DFT results

- tetragonal O3PbZr (space group P4mm): PBE theoretical energy band gap 2.24 eV
- monoclinic ordered SnS0.25Se0.75 (space group Pm): PBE0 theoretical energy band gap 1.76 eV; vs experiment: SnS0.25Se0.75 (alloy, Pnma): band gap = 0.99 eV (77 K)